Computed values

HSE06+D3 predicts that SnF4 (C2/c) has a volume of 11.8 Å³ per atom. When SnF4 (I4/mmm) is measured, the volume is 13.01 Å³/atom (diffraction).